DFT results

crystal & symmetry & system & method & result & observed \\
\hline
CrB$_{4}$ (chromium tetraboride) & Immm & +0.8% strain applied along the [100] axis & r2SCAN & V/N 7.4 Å³/atom & unstrained CrB4 (Immm): volume 7.45 Å³/atom (diffraction) \\
Ba2ZnO2Cl2 & C2/m & - & r2SCAN & total (electronic + ionic) dielectric constant 11.0 & - \\
ordered MgSiP$_{0.5}$Sb$_{0.5}$As & C2 & - & SevenNet-l3i5 (machine-learned potential) & G$_{VRH}$ 19.03 GPa; VRH Young's modulus 51.28 GPa; frequency of the highest optical mode at Γ in the computed cell 421.1 cm⁻¹; formation energy referenced to the C2 phases of Mg$_{2}$Si$_{2}$PAs$_{3}$ and Mg$_{2}$Si$_{2}$PSb$_{3}$ 12.51 meV per atom; polycrystalline Poisson's ratio ν (Hill average) 0.347; polycrystalline longitudinal sound velocity 4.883 km/s & - \\
Ru3Ir & Pmm2 & - & LDA & formation energy -0.05 eV atom⁻¹ & - \\
Zn2Ga2Sn2Bi5Sb & C2 & - & v2-sregTM & near-Fermi-level density of states (DOS, window half-width ≈ 0.4 eV) 0.160 states/eV per atom & - \\
CuHg$_{2}$InTe$_{4}$ & I-42m & - & r2SCAN & C44 24.08 GPa; polycrystalline Poisson's ratio ν (Hill average) 0.328; polycrystalline longitudinal sound velocity 3.121 km/s; speed of sound (shear waves, polycrystal) 1.579 km/s; elastic Debye temperature θ$_{D}$ 164.6 K & - \\
TaW$_{2}$MoP$_{4}$ & C2 & - & r2SCAN & formation energy -0.64 eV atom⁻¹ & - \\
Al$_{2}$SeSCl$_{2}$ & P-1 & - & optB88-vdW & calculated direct gap E$_{g}$,dir 3.879 eV & - \\
Zr2PtPdSi2 & Pmn21 & - & HSE06 & calculated band-gap energy 0.00 eV & - \\
Ba$_{2}$CaH$_{6}$ & P-3m1 & - & PBEsol & formation energy -0.54 eV atom⁻¹ & - \\
Ga7P2N4Sb & R3m & - & MACE-MPA-0 (machine-learned potential) & formation energy -0.18 eV atom⁻¹ & - \\
Mn2Ni3Cu & P4/mmm & - & r2SCAN & formation energy -0.13 eV atom⁻¹ & - \\